crystal	symmetry	system	theory	remark	result	experiment
TaZrCN	R3m, #160	-	PET-OMAD-S (machine-learned potential)	-	atomic volume 11 A^3/atom	-
S	P3_221, #154	-0.75% isotropic strain within the (0001) plane	rev-vdW-DF2	without LO-TO splitting	top zone-centre optical mode 478 cm-1	unstrained S (orthorhombic (rhombic), Fddd): highest zone-centre phonon 477 cm⁻¹ (100 K, Raman-active Ag internal mode, Raman scattering)
Co3SnP4O16	Pm, #6	-	PBE+U	-	enthalpy of formation -2.2 eV/atom	-
chalcopyrite LiInS2	-	-	PBEsol	-	harmonic mean of the directional hole effective masses 0.562 mₑ	-
TaPBr	P-6m2, #187	-	LDA	-	atomic volume 19 A^3/atom	-
Hf2ZrTiO8	Pmm2, #25	-	r2SCAN	doubtful: it includes the strain energy of another functional's geometry	enthalpy of formation -3.7 eV/atom	-
MgZn7O8	Cm	+3% uniaxial strain along [100]	PBEsol	-	harmonic mean of the directional hole effective masses 0.504 mₑ; strain energy per atom 4.256 meV per atom; uniaxial tensile stress (negative in compression) 4.070 GPa	-
La5Si3	I4/mcm	+2.4% shear strain between [100] and [001]	PBEsol	-	average distance from each atom to its closest neighbor 2.970 angstrom; smallest first-neighbour distance of lanthanum 3.069 angstrom; longest La bond length in the first coordination shell 3.564 angstrom	-
TiWO5	I4mm	at 16 GPa	r2SCAN	-	theoretical band-gap energy 1.4 eV	-
TaWS3Se	-	2D sheet, -1% in-plane uniaxial strain perpendicular to the shortest lattice vector	PBE	-	near-Fermi-level density of states (DOS, window half-width ≈ 0.2 eV) 0.496 states/eV per atom; strain energy per atom 1.249 meV per atom; in-plane uniaxial stress (+ tensile, − compressive) -1.134 N/m	-
Ga5AlBi6	Cm, #8	-	revPBE	-	atomic volume 35 A^3/atom	-
Ti2N2O	Cmc2_1, #36	-	LDA	doubtful: it includes the strain energy of another functional's geometry	enthalpy of formation -2.1 eV/atom	-
willemite-II Si3N4	-	-	vdW-DF	-	atomic volume 10 A^3/atom	Si3N4 (P63/m): volume 10.39 Å³/atom (200 K, diffraction)
Pb2HfSnO6	Pmm2, #25	-	PW91	-	theoretical lowest direct band-gap energy E_dir 2.804 eV	-
θ-TaN	P-6m2, #187	-1% isotropic strain within the (0001) plane	MACE-MPA-0 (machine-learned potential)	-	strain energy per atom 5.528 meV per atom; mean in-plane stress (negative in compression) -8.185 GPa	-
La2Mn3Ir3Ge4	P2/m	+0.75% biaxial strain in the (001) plane	PBE	-	theoretical band-gap energy 0.0 eV	-
half-Heusler TiNiSn	F-43m, #216	-	SevenNet-0+D3(BJ) (machine-learned potential)	-	vL (polycrystal) 4.731 km/s; polycrystalline transverse sound velocity 1.979 km/s; Debye temperature (elastic) 259.8 K	Debye temperature 417 K (calorimetric, low-temperature specific heat)
Ga2Al3N4As	Imm2	-	PBEsol	-	atomic volume 13 A^3/atom	-
Ba2LaIrO6	R-3	+2.4% biaxial strain in the (0001) plane, other dimensions held	revPBE	-	net magnetic moment μ 0.2 μB per atom	-
WSiC2	P3m1, #156	-	LDA	-	near-Fermi-level density of states (DOS, window half-width ≈ 0.2 eV) 0.264 states/eV per atom; mean carrier speed at the Fermi energy 4.638 10⁵ m/s	-
LiInSeTe	I2_12_12_1, #24	+0.75% isotropic strain within the (001) plane	GLLB-SC	-	theoretical band-gap energy 2.6 eV	-
HgMgSeTe	R3m, #160	[11-20]–[0001] shear strain: +2.25%	PBEsol	without LO-TO splitting	top zone-centre optical mode 249 cm-1	-
NaAg3Li4S4	P-43m, #215	+2% isotropic strain within the (001) plane	LDA	-	strain energy per atom 3.761 meV per atom; mean in-plane stress (negative in compression) 1.696 GPa	-
HfTe2	P-3m1	-	PBE+D3(BJ)	-	ρ 8.405 g cm⁻³; average distance from each atom to its closest neighbor 2.870 angstrom; lattice parameter a 3.884 angstrom; c-axis lattice parameter 6.560 angstrom; average of the 6 shortest interatomic distances from the Hf site 2.870 angstrom	a = 3.951, c = 6.658 Å